Calculated properties

Si2BAs [I-42d] | r²SCAN | atomic volume 16.2 Å³ per atom
Ba5Nb2O10 [Cmc2_1] | r²SCAN | atomic volume 17.1 Å³ per atom
cobalt gallate [Fd-3m] | r2SCAN+U | atomic volume 10.4 Å³ per atom
Zn3Mo2O9 [P21/m] | r2SCAN+rVV10 | atomic volume 14.3 Å³ per atom; vs expt.: volume 14.68 Å³/atom (diffraction)
Nb3Sb2Te5 [I-43m] | r2SCAN+rVV10 | atomic volume 23.9 Å³ per atom
Pb16Zn4HfTi3Nb8O48 [Cm] | r²SCAN | atomic volume 13.6 Å³ per atom
BaSrMgWO6 [F-43m] | r²SCAN | atomic volume 12.9 Å³ per atom
LaMg9Pd3 [C2/m] | r²SCAN | atomic volume 20.4 Å³ per atom
GePt2Y [Pnma] | r2SCAN+rVV10 | atomic volume 18.0 Å³ per atom
CeN2V [Pmmn] | r²SCAN | atomic volume 12.2 Å³ per atom
CoMg [Fd-3m] | r²SCAN | atomic volume 15.2 Å³ per atom; vs expt.: volume 15.57 Å³/atom (diffraction)
GeH2O4Sr [Cc] | HSE | atomic volume 11.7 Å³ per atom